Simulation summary

When AgGa (R3̄m, #166) is calculated with DFT-PBEsol, the product of resistivity and electron mean free path along the c direction is 10.18 10⁻¹⁶ Ω m². We ran DFT-PBE on Zr₂GeSiO₈ (I4̄, #82) and found that its formation energy is -2.77 eV atom⁻¹. We ran DFT-PBEsol on InGaAs₂ (P3m1, #156) (-0.75% biaxial strain in the (11-20) plane) and found that its minimum optical phonon frequency ω_min at the Γ point (imaginary modes negative) is 41.23 cm^-1. We ran MACE-MPA-0 (machine-learned potential) on Fe₃Sn (Fm3̄m, #225) (remark: without LO-TO splitting) and found that its highest Γ-point phonon frequency is 225 cm^-1. When BaSrGa₁₀ (P6/mmm, #191) is calculated with DFT-PBEsol, the D_calc is 6.099 g cm⁻³, the average nearest-neighbour interatomic distance is 2.806 Å, the cell length a is 5.874 Å, the c-axis lattice parameter is 8.401 Å and the d_avg (Ga site to first-shell neighbours) is 2.779 Å. When AlBN₂ (P6̄m2, #187) is calculated with rev-vdW-DF2, the calculated Eg^dir is 2.315 eV. We ran DFT-PBEsol on Hf₄Sn₂SiGeO₁₆ (P4̄m2, #115) (+0.8% uniaxial strain along [110]) and found that its strain energy is 0.218 meV atom⁻¹ and its applied uniaxial stress (σ > 0 for tension) is 0.817 GPa. When Ba₂MnNiO₆ (P4/mmm, #123) (+0.5% uniaxial strain along [110]) is calculated with revPBE, the density of states N(E) averaged over approximately EF ± 0.2 eV is 0.987 states/eV per atom, the spin polarization near the Fermi level is -1.12 % and the highest spin moment of any atom is 2.463 μ_B. We ran DFT-PBEsol on Li2ZnAl (Fm-3m) (remark: doubtful) and found that its Fermi-surface average of vF is 11.88 10⁵ m/s. We ran HSEsol on Pb₈S₃Se₅ (P2/m, #10) and found that its calculated band-gap energy is 0.56 eV. We ran HSE06@PBE on NaLiBa2P2 (P-62m) and found that its calculated band-gap energy is 1.59 eV. When IrCo₃GeSi₃ (R3, #146) (at 7.5 GPa) is calculated with DFT-PBE, the atomic volume is 11.6 A^3/atom. When Pd₂Zn₃ (P4/mmm, #123) (on the lattice of Pd2Cu3) is calculated with WC, the calculated band-gap energy is 0.00 eV. We ran DFT-PBEsol on SiGe (P6₃/mmc, #194) (-2.4% uniaxial strain along [11-20]) and found that its strain energy is 5.963 meV atom⁻¹ and its applied uniaxial stress (σ > 0 for tension) is -3.730 GPa. When a sheet of SnMgO2 (-2% biaxial strain in its plane) is calculated with DFT-r2SCAN, the me* is 0.64 m_0. When NaGe₃P₃ (Pmc2₁, #26) (-3% biaxial strain in the (001) plane) is calculated with DFT-PBE, the cell length a is 3.560 Å, the b is 8.246 Å, the c-axis lattice parameter is 10.83 Å, the D_calc is 3.488 g cm⁻³, the average nearest-neighbour interatomic distance is 2.443 Å and the shortest center-to-vertex distance in the P coordination polyhedron is 2.342 Å. Experimentally, NaGe3P3 (Pmc21) has a = 3.628, b = 8.407, c = 10.332 Å (93 K, diffraction, on the paper's own axes). When ScAlN₂ (C2/m, #12) (+1.5% shear strain between [010] and [100]) is calculated with DFT-PBEsol, the direction-averaged hole mass mh (harmonic mean) is 0.413 m_0, the strain energy is 0.945 meV atom⁻¹ and the shear stress τ is 2.050 GPa. We ran DFT-PBEsol on WS3 (P4/nmm) and found that its D_calc is 4.010 g cm⁻³, its average nearest-neighbour interatomic distance is 2.210 Å, its cell length a is 6.294 Å, its c-axis lattice parameter is 5.853 Å and its minimum pair distance r_min around W sites is 2.117 Å. When CdZnSe2 (R3m) (+2% biaxial strain in the (0001) plane) is calculated with PET-OMAD-S+D3(BJ) (machine-learned potential), the atomic volume is 25.0 A^3/atom. When Hf2GeSiO8 (Cmm2) is calculated with DFT-r2SCAN, the d_max from O to its first coordination shell is 2.086 Å. We ran DFT-PBE on LiCdF₃ (Pm3̄m, #221) and found that its me* is 0.51 m_0. When ScAlB₂N₄ (P1, #1) (P1 order with 56% unlike pairs) is calculated with optB86b-vdW (remark: doubtful: the cells may differ in a second way, such as a distortion that only some of them made, so their differences needn't come from the stated change), the calculated band-gap energy is 2.11 eV. We ran optB88-vdW on rock-salt CdO and found that its bulk modulus B is 130 GPa. In the lab, it shows a bulk modulus of 140 GPa. When NiPt (R3̄m, #166) is calculated with DFT-PBEsol, the atomic volume is 13.0 A^3/atom. We ran DFT-PBEsol on NbVO4 (Cmmm) (+0.75% biaxial strain in the (001) plane) (remark: not the ground state; doubtful) and found that its density of states N(E) averaged over approximately EF ± 0.4 eV is 0.674 states/eV per atom. We ran DFT-PBE on HfSiO4 (P2) (-1.5% uniaxial strain along [010]) and found that its calculated band-gap energy is 4.81 eV. Experiment gives unstrained HfSiO4 (amorphous) a band gap of 6.0 eV. When ScAlPAs (Pmm2, #25) is calculated with DFT-PBE, the calculated band-gap energy is 0.85 eV. When Sr₂Ca₂As₂O (Cmm2, #35) (+2% biaxial strain in the (100) plane, other dimensions held) is calculated with LAK, the calculated Eg^dir is 1.921 eV. We ran PET-OMAD-S (machine-learned potential) on Pb₅S₂Se₂Te (I4mm, #107) (I4mm order with 40% unlike pairs) and found that its atomic volume is 28.7 A^3/atom. We ran DFT-PBEsol on TaNb₂VO₁₀ (Pm, #6) (+2% uniaxial strain along [010], other dimensions held) and found that its direction-averaged hole mass mh (harmonic mean) is 2.546 m_0, its strain energy is 4.627 meV atom⁻¹ and its applied uniaxial stress (σ > 0 for tension) is 5.919 GPa. When SnWTe₈ (P422, #89) is calculated with DFT-PBEsol, the minimum optical phonon frequency ω_min at the Γ point (imaginary modes negative) is 29.17 cm^-1. We ran DFT-PBE on Mg2PdZn (P4/mmm) (-3% uniaxial strain along [110], other dimensions held) and found that its density of states N(E) averaged over approximately EF ± 0.2 eV is 0.297 states/eV per atom and its applied uniaxial stress (σ > 0 for tension) is -4.899 GPa.